First-principles data

Compound  Space group  Case  Method  Remark  Result  measured
marcasite-type RuSb2  Pnnm  -  HSE06  -  theoretical widest band gap in the vicinity of the Fermi level 0.531 eV; theoretical energy of the lowest unoccupied state relative to the highest occupied state 0.531 eV  band gap = 0.29 eV (marcasite, single crystal, electrical resistivity)
NiAg  P-6m2  -  PET-OMat-S (machine-learned potential)  -  heat of formation 0.28 eV per atom  -
Ru4IrCu3Al6  Amm2  Sn-for-Al substitution (site 2 of 6), 8.33% Sn doping  optB88-vdW  -  average DOS within approximately ±0.4 eV of the Fermi level 0.492 states/eV per atom  -
Mn2GaAlSn2  P4mm  neutral Sn-on-Ga antisite, 24-atom host supercell, chemical potentials taken from the elemental phases  TPSS  doubtful: it includes the strain energy of another functional's geometry  defect formation enthalpy ΔH_f 0.30 eV  -
rock-salt ZrN  Fm-3m  O substituting for N, 1 in 27  PBEsol  -  substitutional energy -1.32 eV  -
Hf4TiC5  C2/m  (100) surface plane, 9.3 Å slab  PBE  doubtful: it includes the strain energy of another functional's geometry  surface energy 4.12 J/m^2  -
In2S3  R-3c  (0001) surface, 5.8 Å film  LDA  -  surface energy 0.43 J/m^2  -
Hf4ZrCN4  Imm2  -  PBEsol  -  cell volume per atom 11.6 Å³ per atom  -
SnSi3C2Ge2  Pmm2  P-for-Ge substitution (2-fold site), +3% biaxial strain in the (001) plane (indexed on the ordered cell), 1 in 8  LDA  -  average DOS within approximately ±0.4 eV of the Fermi level 0.209 states/eV per atom  -
Al  -  (001) surface plane, 8.1 Å slab  LDA  -  average DOS within approximately ±0.2 eV of the Fermi level 0.432 states/eV per atom  -
MnSnGe  P4/nmm  (100) surface plane, 8.6 Å slab  PBE  not the ground state  electron work function 4.35 eV  -
ZrSnSe4  P2/m  2D sheet, 2-layer stack  LDA  -  electron work function 6.16 eV  -
SnSiO4  Cmmm  -  rigid-ion Morse (force field)  -  cell volume per atom 10.1 Å³ per atom  -
YAuZn4  P6/mmm  Ag-for-Au substitution, 25% Ag doping  WC  -  average DOS within approximately ±0.4 eV of the Fermi level 0.425 states/eV per atom  -
Al8P7As  R3m  -  B3LYP  -  theoretical widest band gap in the vicinity of the Fermi level 2.643 eV; theoretical energy of the lowest unoccupied state relative to the highest occupied state 2.643 eV  -
zinc-blende GaAs  F-43m  (110) surface, 12.2 Å film  HSE06@PBE  -  conduction band minimum below the vacuum level 3.81 eV  electron affinity = 4 eV (zinc blende, single crystal, (110) face, cleaved in UHV)
Cd3HgSeTe3  R3m  -  PET-MAD-S 1.6 (machine-learned potential)  -  elastic stiffness constant C44 10.39 GPa  -
Zr2TiSiO8  I-4m2  Bi substituting for Ti, 1 in 4  SevenNet-l3i5 (machine-learned potential)  -  substitutional energy 7.84 eV  -
AlAs  -  (110) surface plane, 10.1 Å slab  PBEsol  doubtful: it includes the strain energy of another functional's geometry  surface energy 0.81 J/m^2  -
ZrTaIr2Si2  Pmn21  -  MACE-MPA-0 (machine-learned potential)  -  bulk modulus 238 GPa  -
MoSTe  R3m  2D sheet, layer count 1  r²SCAN+D3(BJ)  -  theoretical VBM–CBM gap 1.13 eV  -
Al2B2N2AsP  Pmm2  -  PBE+D3(BJ)  -  excess enthalpy over a mechanical mixture of P-6m2 AlBNAs and P-6m2 AlBNP -4.494 meV per atom  -
Ti2GaAl  Pmmm  -  PBEsol  -  bulk modulus 126 GPa  -
orthorhombic V2O5  Pmmn  neutral vacancy on the O sublattice (2-fold site), 28-atom supercell  LDA  doubtful: the moment doesn't fit the electron count, so bands are partly filled on this k-mesh  total magnetization of the cell 1.875 μ_B; largest local spin magnetic moment μ_spin 0.558 μ_B  -
HfPtSi2  Pmn21  As-for-Si substitution (next to 3 Hf, 4 Pt and 3 Si), 1 in every 16 substituted  PBEsol  -  a-axis lattice constant 4.118 Å; lattice constant b 5.682 Å; cell length c 5.272 Å; mean dopant-site bond length (CN = 10) 2.774 Å; relative change in volume per atom 1.349 %  -
Nb2CuAl  Pmmm  neutral interstitial H, 32-atom supercell  PBEsol  -  greatest distance moved by any host atom 0.072 Å  -
In3GaN4  P3m1  neutral vacancy on the N sublattice (site 2 of 4), 32-atom host supercell, chemical potentials taken from the elemental phases  PBE+D3(BJ)  doubtful: it includes the strain energy of another functional's geometry  defect formation enthalpy ΔH_f 1.68 eV  -
Nb2C  P-3m1  (11-20) surface, 4.7 Å film  PBEsol  -  mean nearest-neighbour distance 2.087 Å; slab thickness between the outermost nuclei 2.944 Å; closest atom–atom distance 2.057 Å  -
AlBAs2  R3m  (11-20) surface plane, 3.7 Å slab  HSE06  -  theoretical VBM–CBM gap 2.22 eV  -
IrCuAl4  I422  (100) surface plane, 9.1 Å slab  LDA  doubtful: it includes the strain energy of another functional's geometry  surface energy 1.67 J/m^2  -
β-GaSe  P63/mmc  sheet, 3 layers  LDA (VWN)  -  m_e* 0.12 mₑ  -
CdZn2Se3  P3m1  -  PET-OMAD-S (machine-learned potential)  -  heat of formation -0.62 eV per atom  -